Simulation summary

Q: What does DFT (PBEsol) give for Hg1 Se1 Sn1 Te1 (P4/mmm, No. 123)?
A: The calculated energy band gap is 0.0 eV.

Q: What does HSE06 hybrid DFT give for lead metastannate (P4mm, No. 99) (lattice parameters set to PbTiO3 values)?
A: The calculated energy band gap is 3.4 eV.
Experiment gives unstrained PbSnO3 (Fd-3m) a band gap of 2.8 eV (powder, UV-vis diffuse reflectance).

Task: estimate the HSE06@PBE result for Cd1 S1 Se1 Zn1 (Pmm2, No. 25) (-1.6% isotropic strain within the (001) plane).
Answer: calculated energy band gap 1.7 eV
When Cd0.5Zn0.5S0.5Se0.5 (wurtzite, P63mc) is measured, the band gap is 2.43 eV (film, 300 K, optical transmission).

Task: estimate the PBE0 result for In2PAs (P-4m2).
Answer: calculated energy band gap 1.4 eV

Q: What does PBE+D3(BJ) give for CuGaSe2 (P63/mmc) (remark: doubtful: the gap is so narrow that the bands may be crossed or inverted)?
A: The calculated energy band gap is 0.1 eV.
Experiment gives CuGaSe2 (chalcopyrite, I-42d) a band gap of 1.68 eV (300 K).

Q: What does HSEsol give for SrAl2SnO6 (R32)?
A: The calculated energy band gap is 1.9 eV.

Task: estimate the DFT (PBE) result for In1 O6 Sc3 (R3, No. 146).
Answer: calculated energy band gap 3.8 eV

Q: What does DFT (PBE) give for Al1 In1 O3 (C2/m, No. 12) (at 2 GPa)?
A: The calculated energy band gap is 2.4 eV.

Task: estimate the HSE06 hybrid DFT result for WZrSe4 (P3m1) (on the lattice of WPtSe4).
Answer: calculated energy band gap 0.0 eV

Q: What does GW (G0W0@PBE) give for Pb1 Te2 Zn1 (P-4m2, No. 115)?
A: The calculated energy band gap is 0.7 eV.

Task: estimate the HSE06@PBE result for ZrSi4C5 (P3m1).
Answer: calculated energy band gap 1.9 eV

Task: estimate the HSE06 hybrid DFT result for rock-salt lead(II) selenide (+1.6% isotropic strain within the (001) plane).
Answer: calculated energy band gap 1.0 eV
In experiments on unstrained PbSe (Fm-3m), the band gap is 0.27 eV (powder, diffuse reflectance).

Q: What does vdW-DF2 give for Ag2 Ni1 Sn1 (P4/nmm, No. 129) (+1% isotropic strain within the (110) plane)?
A: The calculated energy band gap is 0.0 eV.

Task: estimate the vdW-DF2 result for Li2PdIn (F-43m).
Answer: calculated energy band gap 0.0 eV

Task: estimate the GW (G0W0@PBE) result for SnS (Pnma) (+2% uniaxial strain along [001], other dimensions held).
Answer: calculated energy band gap 0.9 eV
Experimentally, unstrained SnS (orthorhombic, Pnma) has a band gap of 1.1 eV (approximate).

Q: What does DFT (PBEsol) give for MgZn2O3 (Cmc21) (Cmc21 order with 44% unlike pairs)?
A: The calculated energy band gap is 1.3 eV.
Measurements on MgZn2O3 (alloy, P63mc) find a band gap of 3.99 eV (film, optical transmission).